DFT results

We ran HSE06 fit to orders on TiLaBaS₄ (space group #129) (transition: Néel) and found that its Curie–Weiss temperature Θ_CW from a spin-model fit to HSE06 energies of magnetic orders is -161 K.
When Ag5Fe3F14 (space group R-3m) (transition: Néel) is calculated with HSE06 fit to orders, the Curie–Weiss temperature Θ_CW from a spin-model fit to HSE06 energies of magnetic orders is -286 K. As measured, Ag5Fe3F14 (phase not stated) has a Curie-Weiss temperature of -172 K (powder).
We ran HSE06 fit to orders on Cr3O4 (space group I41/amd) (transition: Néel) and found that its Curie–Weiss temperature Θ_CW from a spin-model fit to HSE06 energies of magnetic orders is -108 K.
When MoFe₃O₆ (space group #206) (transition: Néel) is calculated with HSE06 fit to orders, the Curie–Weiss temperature Θ_CW from a spin-model fit to HSE06 energies of magnetic orders is -914 K.
We ran HSE06 fit to orders on ZnMnCaP₂ (space group #156) (transition: Néel) and found that its Curie–Weiss temperature Θ_CW from a spin-model fit to HSE06 energies of magnetic orders is -918 K.
When Ga₄FeNaO₈ (space group #6) (transition: Néel) is calculated with HSE06 fit to orders, the Curie–Weiss temperature Θ_CW from a spin-model fit to HSE06 energies of magnetic orders is -600 K.
When Co₃Cu₂O₅ (space group #7) (transition: Néel) is calculated with HSE06 fit to orders, the Curie–Weiss temperature Θ_CW from a spin-model fit to HSE06 energies of magnetic orders is -559 K.
We ran HSE06 fit to orders on TcV₂Ti₇Na₂O₂₂ (space group #148) (transition: Néel) and found that its Curie–Weiss temperature Θ_CW from a spin-model fit to HSE06 energies of magnetic orders is -782 K.
We ran HSE06 fit to orders on hexagonal InFeO₃ (transition: either) and found that its Curie–Weiss temperature Θ_CW from a spin-model fit to HSE06 energies of magnetic orders is -1010 K.
We ran HSE06 fit to orders on LiCuMgCrO4 (space group P2/m) (transition: Curie) and found that its Curie–Weiss temperature Θ_CW from a spin-model fit to HSE06 energies of magnetic orders is -144 K.
We ran HSE06 fit to orders on MnS (space group R-3m) (transition: Néel) and found that its Curie–Weiss temperature Θ_CW from a spin-model fit to HSE06 energies of magnetic orders is -1593 K. When MnS (Fm-3m) is measured, the Curie-Weiss temperature is -465 K.
We ran HSE06 fit to orders on MnNiMgO₄ (space group #65) (transition: Néel) and found that its Curie–Weiss temperature Θ_CW from a spin-model fit to HSE06 energies of magnetic orders is -46 K.
When MnLi₁₂O₇ (space group #62) (transition: Néel) is calculated with HSE06 fit to orders, the Curie–Weiss temperature Θ_CW from a spin-model fit to HSE06 energies of magnetic orders is -749 K.
When CrMnBO₄ (space group #62) (transition: Néel) is calculated with HSE06 fit to orders, the Curie–Weiss temperature Θ_CW from a spin-model fit to HSE06 energies of magnetic orders is -315 K.